Within HSE06, Na2Cu2USe4 (C2/m) is found to have a calculated minimum direct energy gap of 1.74 eV. Within r2SCAN+U, orthorhombic Sr<sub>2</sub>Fe<sub>2</sub>O<sub>5</sub> (Pbcm) is found to have a calculated minimum direct energy gap of 2.29 eV. Measurements on Sr2Fe2O5 (Ima2) find a band gap of 2.0 eV (film, optical transmission edge). triclinic C<sub>3</sub>H<sub>8</sub>Cl<sub>5</sub>N<sub>2</sub>NaO<sub>2</sub>Os (P-1) was studied in HSE06, where its calculated minimum direct energy gap equals 1.76 eV. orthorhombic TlNpTaO<sub>6</sub> (Imma) was studied in HSE06, where its calculated minimum direct energy gap equals 3.44 eV. Cs2AgF4 (I4/mmm) was studied in HSE06, where its calculated minimum direct energy gap equals 1.53 eV. Within HSE06, orthorhombic ErCmS<sub>3</sub> (Cmcm) (remark: 4f levels left out) is found to have a calculated minimum direct energy gap of 2.05 eV and a calculated energy gap including spin-orbit interaction of 1.58 eV. tetragonal SrCa<sub>2</sub>Ti<sub>2</sub>O<sub>7</sub> (P4<sub>2</sub>/mnm) was studied in HSE06, where its calculated minimum direct energy gap equals 3.57 eV and its calculated energy gap including spin-orbit interaction equals 3.57 eV. cubic InMo<sub>4</sub>Se<sub>8</sub> (F-43m) was studied in HSE06, where its calculated minimum direct energy gap equals 0.96 eV. Within HSE06, monoclinic LiVO(CO<sub>3</sub>) (P2<sub>1</sub>/c) is found to have a calculated minimum direct energy gap of 2.86 eV. monoclinic TlBrCl<sub>4</sub> (C2/c) was studied in HSE06, where its calculated minimum direct energy gap equals 2.68 eV, its calculated energy gap including spin-orbit interaction equals 2.68 eV and its calculated minimum direct band gap with spin-orbit coupling equals 2.68 eV. LiSb2F7 (Pnma) was studied in r2SCAN+rVV10, where its calculated minimum direct energy gap equals 5.15 eV and its calculated energy gap including spin-orbit interaction equals 5.04 eV. monoclinic CsVO(SO<sub>4</sub>)<sub>2</sub> (P2<sub>1</sub>/c) was studied in HSE06, where its calculated minimum direct energy gap equals 3.34 eV and its calculated energy gap including spin-orbit interaction equals 3.34 eV.